According to DFT-r2SCAN, SnHf2S5Te [#156] ((0001) biaxial strain, ε∥ = +4.5%, ε⊥ = 0) (remark: doubtful: the average over energy may be far from the value at the Fermi level itself, and can even change the other way) has a density of states N(E) averaged over approximately EF ± 0.2 eV of 0.058 states/eV per atom.
According to mBEEF, ordered Cs0.5Rb0.5Ag3Te2 [#12] has a computed Eg of 2.39 eV.
At the OFR2 level, W2Zr3 [#139] (under uniaxial strain of +1.6% in the [001] direction, other dimensions fixed) shows a density of states N(E) averaged over approximately EF ± 0.2 eV of 1.485 states/eV per atom, an energy difference ΔE with respect to the unstrained lattice of 2.126 meV per atom and an axial stress under uniaxial loading (tensile positive) of 2.332 GPa.
At the DFT-HSE06 level, anticotunnite Li2O (remark: doubtful: the differences between the cells may be largely numerical noise or rounding) shows an electron effective mass m* of 0.77 m_0.
At the DFT-PBEsol level, BiAl2Rb2AsH2 [#6] (under uniaxial strain of -2.4% in the [010] direction, other dimensions fixed) shows an energy difference ΔE with respect to the unstrained lattice of 3.210 meV per atom and an axial stress under uniaxial loading (tensile positive) of -1.645 GPa.
According to HSE12s, L12 LaPd3 [Pm-3m] has an average volume per atom of 18.6 Å³ per atom. Experiment gives it a volume of 18.89 Å³/atom (diffraction).
At the DFT-HSE06 level, Mn3Sn2 [Pnma] (+3.6% shear strain between [100] and [010]) shows a net magnetization of 2.51 μB per atom.
According to DFT-r2SCAN, W5NbMo2 [#65] has an average volume per atom of 16.1 Å³ per atom.
According to HSE06+D3, Xe [#229] (shear strain of +3.6% between the [001] and [110] directions) has a mean distance to the closest neighbouring atom of 4.483 Å, a minimum distance from Xe to its nearest neighbors of 4.483 Å and a distance from Xe to its farthest first-shell neighbor of 4.637 Å.
At the SevenNet-l3i5 (machine-learned potential) level, Pt4Cr [#87] (remark: not the ground state; without LO-TO splitting) shows a highest optical phonon frequency at Γ of 195 cm-1.
According to DFT (LDA), Ag2Pd3 [#123] (ε_biax = +2% in the (001) plane) has a computed Eg of 0.00 eV.
According to HISS, Sn4CuPd2Ni [#12] has a computed Eg of 0.00 eV.
According to TASK, ordered CdS0.25Se0.5Te0.25 [#38] (8 GPa) has a computed Eg of 1.65 eV.
According to DFT-HSE06, BiMn2Na3O6 [#12] has an average volume per atom of 12.3 Å³ per atom.
At the DFT (LDA) level, Mg3TeSe2 [Immm] shows a computed Eg (direct) of 0.719 eV.
At the DFT-PBEsol level, Al2CrHf3C2 [#156] (in the Ti3CrAl2C2 lattice) shows a density of states N(E) averaged over approximately EF ± 0.2 eV of 0.391 states/eV per atom.